First-principles data

formula  space group  case  functional  remark  result  experimental value
trigonal Li2FCl  No. 156  -  r²SCAN  -  average volume per atom 15.0 Å^3/atom  -
Cd (cadmium metal)  -  (111) film, about 13 Å thick, with tin in place of the outermost cadmium  PBEsol  doubtful  near-Fermi-level density of states (DOS, window half-width ≈ 0.2 eV) 0.442 states/eV per atom  -
monoclinic Ir2PdNiGe4  No. 6  -  LDA  -  ΔHf -0.35 eV atom⁻¹  -
tetragonal ordered InTe0.5Se0.5  No. 123  -  PBE+D3(BJ)  -  average volume per atom 27.4 Å^3/atom  -
triclinic ordered OsRuGe0.5Sn1.5  No. 1  -  MACE-MPA-0 (machine-learned potential)  -  bulk modulus K 160 GPa  -
rhombohedral ordered In0.5Ga0.5S0.5Se0.5  No. 160  sheet, 2-layer  PBE0@PBE  doubtful  VBM depth below vacuum 6.65 eV  -
(1 1 0) cubic MoNiSi surface  No. 216  9.9 Å thick film  PBE+rVV10L  -  near-Fermi-level density of states (DOS, window half-width ≈ 0.2 eV) 1.081 states/eV per atom; DOS spin polarization near EF 43.94 %; largest atomic spin magnetic moment 0.948 μB  -
monoclinic YSc5N6  No. 12  neutral vacancy on the nitrogen sublattice (next to 6 Sc), 36-atom host supercell, chemical potentials taken from the elemental phases  PET-OMAD-S (machine-learned potential)  -  E_form 3.77 eV  -
hexagonal TaNb2N3  No. 187  molybdenum dopant on a tantalum site, site fraction 1/4  LDA  -  near-Fermi-level density of states (DOS, window half-width ≈ 0.4 eV) 0.107 states/eV per atom  -
α-quartz GeO2  P3121  (0001) surface, 7.6 Å film  LDA  doubtful: it includes the strain energy of another functional's geometry  surface energy per unit area 0.87 J/m²  -
AlSb (aluminum antimonide)  -  (1 1 0)-oriented surface, 13.1 Å thick film  PBEsol  -  conduction band minimum below the vacuum level 4.25 eV  electron affinity 3.65 eV (single crystal, (110) face, photoelectric threshold minus gap)
Li2TaNbO6  R3  neutral O vacancy (site 2 of 2), 40-atom cell, from the pure elements  MACE-MPA-0 (machine-learned potential)  -  E_form 5.07 eV  -
Cd2MgZnSe4  Pm  -  PET-OMat-S (machine-learned potential)  -  ΔHf -0.79 eV atom⁻¹  -
orthorhombic La2Cu2Cd  No. 65  -  SevenNet-l3i5 (machine-learned potential)  -  frequency of the lowest Γ-point optical mode (negative values denote imaginary frequencies) 53.93 cm⁻¹  -
BiSb3Te6  -  neutral vacancy on the tellurium sublattice (site 4 of 6) in a sheet, 20-atom supercell  PBEsol  -  VBM depth below vacuum 4.52 eV  -
(0 1 0) orthorhombic TiPdSi2 surface  No. 26  9.5 Å thick film  PET-OMAD-S (machine-learned potential)  -  surface energy per unit area 1.46 J/m²  -
(1 0 0) monoclinic TaW5 surface  No. 10  10.9 Å thick film  LDA  -  workfunction 4.41 eV  -
Ta  Pm-3n  (001) surface, 5.9 Å film  PET-OMat-S (machine-learned potential)  -  surface energy per unit area 2.47 J/m²  Ta (phase not stated): mean surface energy 2.5 J/m² (at melting point)
tetragonal ordered In0.25Ga0.25Al0.5N  No. 111  tin dopant on an indium site, site fraction 1/4  PBEsol  -  lattice parameter a 4.575 Å; unit-cell edge length c 4.559 Å; mean distance between the dopant and its 4 nearest neighbours 2.078 Å; relative change in volume per atom 0.866 %  -
monoclinic Al2B3N5  No. 8  zinc dopant on an aluminum site (site 1 of 2), site fraction 1/6  SevenNet-l3i5+D3(BJ) (machine-learned potential)  -  energy of substitution 3.02 eV  -
hexagonal Ta3WN4  No. 187  neutral vacancy on the tantalum sublattice (site 1 of 2), 32-atom supercell  MS2  -  near-Fermi-level density of states (DOS, window half-width ≈ 0.4 eV) 0.225 states/eV per atom  -
(1 1 0) L10 NiCu surface  -  6.9 Å thick film  LDA  doubtful  near-Fermi-level density of states (DOS, window half-width ≈ 0.2 eV) 1.328 states/eV per atom  -
GaN (gallium(III) nitride)  -  neutral vacancy on the gallium sublattice, +4.5% biaxial strain in the (0001) plane, 36-atom supercell  LDA  -  theoretical largest eigenvalue gap in the neighborhood of the Fermi level 0.832 eV; theoretical HOMO-LUMO gap 0.000 eV  undoped GaN (P63mc): band gap 3.4 eV (bulk)
monoclinic InGaAlN3  No. 4  -  PBEsol+D3  doubtful: it includes the strain energy of another functional's geometry  ΔHf -0.71 eV atom⁻¹  -
monoclinic Sn3PtSe7S  No. 8  -  PBEsol  -  mean nearest-neighbour (NN) distance of sulfur for a coordination number of 3 2.522 Å; mean nearest-neighbour (NN) distance of selenium for a coordination number of 3 2.662 Å  -
MoVTe4  P-6m2  neutral V-on-Te antisite (next to 3 Mo), 24-atom cell  LDA  -  near-Fermi-level density of states (DOS, window half-width ≈ 0.4 eV) 0.504 states/eV per atom; DOS spin polarization near EF -10.57 %; net μ_spin per cell 2.952 μB; largest atomic spin magnetic moment 0.771 μB  -
orthorhombic MgSn3O4  No. 38  sheet, 2-layer  PBEsol+D3  -  theoretical minimum direct band gap 1.806 eV  -
cubic TaMo  No. 221  -  r²SCAN  -  aggregate shear-wave velocity VS 2.325 km/s; elastic-constant Debye temperature TD 305.2 K  -
(0 0 1) monoclinic NiAu surface  No. 12  17.1 Å thick film  vdW-DF-C09  -  workfunction 5.06 eV  -
(11-20) trigonal Sr2H3I surface  No. 164  10.6 Å thick film  LDA  -  conduction band minimum below the vacuum level 1.68 eV  -
zinc-blende ZnS  No. 216  -  LDA  -  average volume per atom 19.0 Å^3/atom  volume 19.09 Å³/atom (diffraction)
orthorhombic Ir5CoAl6  No. 65  -  PBE  -  average volume per atom 13.4 Å^3/atom  -